* Lu3PtAu2Sn3 in Imm2: PBEsol V/N 23.3 Å3/atom
* IrInAs in F-43m: r2SCAN V/N 19.7 Å3/atom
* Ag3PSe4 in R3, rhombohedral, spin-restricted: r2SCAN+rVV10 V/N 24.3 Å3/atom
* Li3SnGe2 in I4_1/a, tetragonal: rev-vdW-DF2 V/N 19.2 Å3/atom
* Mg2Ga2O5 in C2/m: r2SCAN V/N 10.0 Å3/atom
* Y4Rh3PtBiTe3 in R3m, rhombohedral: r2SCAN+rVV10 V/N 23.2 Å3/atom
* Ir5Si3 in R-3m, rhombohedral: r2SCAN V/N 14.3 Å3/atom
* CoBe4Si in F-43m, cubic: r2SCAN V/N 8.3 Å3/atom
* PtTiO4 in Cmmm, orthorhombic: r2SCAN V/N 10.7 Å3/atom
* ZnNiMnF6 in P4_2nm, tetragonal: r2SCAN+U V/N 11.9 Å3/atom
* Sr2N in Fd-3m: optB86b-vdW V/N 27.9 Å3/atom
* NaSrP in P-62m, hexagonal: r2SCAN+rVV10 V/N 25.1 Å3/atom
* TaW2ReS8 in Amm2, orthorhombic: HSE06+D3 V/N 18.5 Å3/atom
* ScRu2Ge2 in I4/mmm, tetragonal: PBEsol V/N 16.6 Å3/atom
* TiAuGa in R3m, rhombohedral: r2SCAN V/N 18.5 Å3/atom
* Pt2SiS6 in P-31m, trigonal: r2SCAN+rVV10 V/N 19.0 Å3/atom
* CsSbTe4 in P-1: r2SCAN+rVV10 V/N 39.6 Å3/atom
* Po5Te4I in I4/mmm: r2SCAN+rVV10 V/N 35.1 Å3/atom
* CuMgN in P6_3/mmc, hexagonal: HSE06 V/N 14.0 Å3/atom
* La3CI6 in P-1, triclinic: r2SCAN V/N 41.2 Å3/atom
* KLaAlNbO6 in F-43m, cubic: r2SCAN V/N 11.8 Å3/atom
* Mo4O7F in P1, triclinic: r2SCAN V/N 11.2 Å3/atom
* In2NbS2 in P-6m2, hexagonal: r2SCAN+rVV10 V/N 21.8 Å3/atom
* Cu2ZnPtO4 in Cmmm: r2SCANh V/N 11.4 Å3/atom
* Ac3Os in R-3: r2SCAN V/N 42.2 Å3/atom
* ScAsS3 in P2_1/m, monoclinic: r2SCAN+rVV10 V/N 21.3 Å3/atom
* Ti2NbCN2 in R-3m, rhombohedral: r2SCAN V/N 10.1 Å3/atom
* Sr2AgSc2Ge2VO12 in I4_1/acd, tetragonal: r2SCAN V/N 13.1 Å3/atom
* AgAuSe in Fddd, orthorhombic: r2SCAN+D4 V/N 22.7 Å3/atom
* CuGaSi2As4 in I-42m, tetragonal: HSE06 V/N 21.1 Å3/atom
* In2Se3 in Cm, monoclinic: optB86b-vdW V/N 26.2 Å3/atom; vs experiment: In2Se3 (R-3m): volume 27.85 Å³/atom (diffraction)
* Na4Li2GeSbS2 in I4/mmm: r2SCAN V/N 20.7 Å3/atom